Measurements on GeO2 (phase not stated) find a formation enthalpy of -538 kJ/mol (298 K). rSCAN gives alpha-PbO2-type GeO2 (Pbcn) (remark: doubtful: it includes the strain energy of another functional's geometry) a formation energy of -1.81 eV/atom.

PET-OMAD-S (machine-learned potential) predicts that a two-dimensional structure of Sc3Sb5Te12 has a formation energy of -0.51 eV/atom.

In experiments on GeS2 (P21/c), the formation enthalpy is -125 kJ/mol (at 298 K, by fluorine bomb calorimetry). MACE-MPA-0 (machine-learned potential) gives GeS2 (P42/nmc) (remark: doubtful: it includes the strain energy of another functional's geometry) a formation energy of -0.24 eV/atom.

DFT (PBEsol) gives Mo3InTe3 (P63/m) (remark: doubtful: it includes the strain energy of another functional's geometry) a formation energy of -0.22 eV/atom.

MACE-MPA-0+D3(BJ) (machine-learned potential) predicts that a two-dimensional structure of MgSn5O6 (Pmm2) (1-layer) has a formation energy of -1.50 eV/atom.

MACE-MPA-0 (machine-learned potential) predicts that Mg3SeTe2 (P63mc) has a formation energy of -1.00 eV/atom.

DFT (PBE) predicts that NbMoAs2 (P21/m) has a formation energy of -0.42 eV/atom.

PET-MAD-S 1.6 (machine-learned potential) predicts that AuGaTe2 (P3m1) has a formation energy of -0.20 eV/atom.

DFT (PBE) predicts that WRe2O9 (P4/mmm) has a formation energy of -1.90 eV/atom.

DFT (PBE) gives Nb6SiC2N3 (Amm2) a formation energy of -0.52 eV/atom.

DFT (PBE) gives LiAg3Mg2C4O12 (P1) (remark: doubtful: it includes the strain energy of another functional's geometry) a formation energy of -1.46 eV/atom.

In the lab, H4MnO2Cl2 (C2/m) shows a formation enthalpy of -1.2575 eV/atom (monoclinic). DFT (PBE) gives H4MnO2Cl2 (C2/m) a formation energy of -1.05 eV/atom.

SevenNet-0 (machine-learned potential) predicts that PdNiGeSi (Pmm2) has a formation energy of -0.34 eV/atom.

DFT (PBE) predicts that Ru6Ga5Al (Pmmm) has a formation energy of -0.34 eV/atom.

DFT (PBEsol) predicts that ordered In0.5Al0.5B2N3 (Cm) has a formation energy of -0.76 eV/atom.

r2SCAN meta-GGA gives Au2Cu (P-3m1) (remark: doubtful: it includes the strain energy of another functional's geometry) a formation energy of 0.00 eV/atom.

SCAN gives ordered Sn0.5Ge0.125Si0.375 (Pmm2) a formation energy of 0.16 eV/atom.

PW91 predicts that ZrTa2Nb3N6 (Amm2) (remark: doubtful: it includes the strain energy of another functional's geometry) has a formation energy of -1.25 eV/atom.

optB88-vdW gives Ti3Co4Al5 (Pm) (remark: doubtful: it includes the strain energy of another functional's geometry) a formation energy of -0.39 eV/atom.

r2SCAN meta-GGA predicts that IrTeSe (Cm) has a formation energy of -0.36 eV/atom.

MACE-MPA-0+D3(BJ) (machine-learned potential) gives a two-dimensional structure of beta-PbO (Pbcm) (1-layer) a formation energy of -1.18 eV/atom.

DFT (PBE) predicts that TaVTe5Se3 (P1) has a formation energy of -0.31 eV/atom.

DFT (PBEsol) gives ordered Al0.4In0.6P0.6Sb0.4 (Cm) a formation energy of -0.20 eV/atom.

SCAN gives Ru2NiPt3Al6 (Cm) (remark: doubtful: it includes the strain energy of another functional's geometry) a formation energy of -1.10 eV/atom.

In experiments on InTe (I4/mcm), the formation enthalpy is -71.2 kJ/mol (298.15 K, direct synthesis in a calorimetric bomb). DFT-LDA predicts that InTe (I4/mcm) has a formation energy of -0.26 eV/atom.

r2SCAN meta-GGA gives Hf3ZrTi2N6 (Pm) (remark: doubtful: it includes the strain energy of another functional's geometry) a formation energy of -1.97 eV/atom.

As measured, HgTe (F-43m) has a formation enthalpy of -7.6 kcal/mol (298 K). DFT (PBEsol) gives wurtzite HgTe a formation energy of -0.16 eV/atom.

PET-MAD-S 1.6 (machine-learned potential) gives a two-dimensional structure of Ge2Sc2Se5 (P-3m1) (1-layer) (remark: doubtful: it includes the strain energy of another functional's geometry) a formation energy of -1.10 eV/atom.

DFT (PBE) predicts that AlV (P-6m2) (remark: doubtful: it includes the strain energy of another functional's geometry) has a formation energy of -0.16 eV/atom.

r²SCAN+rVV10 predicts that L12 MnPt3 (Pm-3m) (remark: doubtful: it includes the strain energy of another functional's geometry) has a formation energy of -0.52 eV/atom.

DFT-LDA gives AlVC2 (R3m) (remark: doubtful: it includes the strain energy of another functional's geometry) a formation energy of 0.19 eV/atom.

PET-OMAD-S+D3(BJ) (machine-learned potential) gives Cu4Br3Cl (P-43m) a formation energy of -0.32 eV/atom.